When ordered In0.2Ga0.8P (R3m) is calculated with MACE-MPA-0 (machine-learned potential), the volume is 22 Å³/atom.

We ran PBE+D3(BJ) on Ge5Si2C5 (Pm) and found that its volume is 13 Å³/atom.

When ordered Sc0.5In0.5N (P4/mmm) is calculated with DFT (r2SCAN), the volume is 12 Å³/atom.

When ordered Ta0.6Nb0.4C (Immm) is calculated with PET-OMat-S (machine-learned potential), the volume is 11 Å³/atom.

When ordered In0.5Ga0.5AlO3 (R3) is calculated with PBE+D3(BJ), the volume is 10 Å³/atom.

Measurements on ZnWO4 (P2/c) find a volume of 11.03 Å³/atom (diffraction). When the zinc tungsten oxide ZnWO4 (P2/c) is calculated with MACE-MPA-0 (machine-learned potential), the volume is 12 Å³/atom.

Experimentally, MgGeO3 (R-3) has a volume of 9.67 Å³/atom (diffraction). When MgGeO3 ilmenite is calculated with DFT (r2SCAN), the volume is 10 Å³/atom.

Measurements on ZnSiO3 (C2/c) find a volume of 11.05 Å³/atom (diffraction). We ran rigid-ion Morse (force field) on ZnSiO3 (C2/m) (remark: doubtful: it relaxed to a cell whose proportions differ from the given one's by over 8%) and found that its volume is 11 Å³/atom.

When Co6Cu (R-3m) is calculated with SevenNet-l3i5 (machine-learned potential), the volume is 11 Å³/atom.

We ran DFT (PBE) on Si7C (P3m1) and found that its volume is 18 Å³/atom.

When the barium titanium niobium oxide Ba3TiNb2O9 (P-3m1) is calculated with DFT (PBE), the volume is 14 Å³/atom.

We ran DFT (PBE) on SiGe (Pmna) and found that its volume is 22 Å³/atom.

Measurements on ZnTe (P63mc) find a volume of 27.59 Å³/atom (diffraction). When wurtzite ZnTe (P63mc) is calculated with MACE-MPA-0+D3(BJ) (machine-learned potential), the volume is 29 Å³/atom.

Experimentally, NiWO4 (P2/c) has a volume of 10.65 Å³/atom (diffraction). When the nickel tungsten oxide NiWO4 (P2/c) is calculated with DFT (PBEsol), the volume is 10 Å³/atom.

When NbMo intermetallic (Pm-3m) is calculated with PET-OMat-S (machine-learned potential), the volume is 17 Å³/atom.

We ran PET-OMAD-S+D3(BJ) (machine-learned potential) on Bi2SSeTe (R3m) and found that its volume is 27 Å³/atom.

When Ga3Al3As5P (Cm) is calculated with DFT (PBEsol), the volume is 22 Å³/atom.

We ran DFT (r2SCAN) on ordered Cd0.5Zn0.5O (Cmmm) and found that its volume is 15 Å³/atom.

As measured, As2O3 (P21/c) has a volume of 16.34 Å³/atom (298 K, diffraction). When As2O3 (Fdd2) is calculated with PBE+D3(BJ), the volume is 17 Å³/atom.

In experiments on HfO2 (P21/c), the volume is 11.53 Å³/atom (diffraction). We ran PET-MAD-S 1.6 (machine-learned potential) on ferroelectric orthorhombic HfO2 and found that its volume is 11 Å³/atom.

We ran MEAM (force field) on CoNi2Al3 intermetallic (Cmmm) and found that its volume is 12 Å³/atom.

We ran DFT (r2SCAN) on the zirconium carbide Zr3C (P6322) and found that its volume is 19 Å³/atom.

When BeVMn intermetallic (Ama2) is calculated with MACE-MPA-0 (machine-learned potential), the volume is 11 Å³/atom.

When ordered Ga0.25Al0.75P0.25As0.75 (Pm) is calculated with DFT (PBEsol), the volume is 22 Å³/atom.

When SbTaSe4 (Cm) is calculated with DFT-LDA, the volume is 24 Å³/atom.

We ran DFT (PBEsol) on In2Ga2AlP5 (Cm) and found that its volume is 22 Å³/atom.

When ordered Hf0.5Zr0.5SeTe (C2/m) is calculated with rev-vdW-DF2, the volume is 29 Å³/atom.

When RbPb2AsBr2 (P-6m2) is calculated with MACE-MPA-0 (machine-learned potential), the volume is 35 Å³/atom.

We ran DFT (PBEsol) on the barium tantalum oxide BaTaO3 (Pm-3m) and found that its volume is 14 Å³/atom.

When the cesium silver chloride Cs3AgCl4 (Pm-3m) is calculated with DFT (PBEsol), the volume is 36 Å³/atom.

We ran MACE-MPA-0 (machine-learned potential) on the zirconium hafnium carbide ZrHf2C3 (C2/m) and found that its volume is 13 Å³/atom.

When Zr3CN2 (P21/m) is calculated with PET-OMat-S (machine-learned potential), the volume is 12 Å³/atom.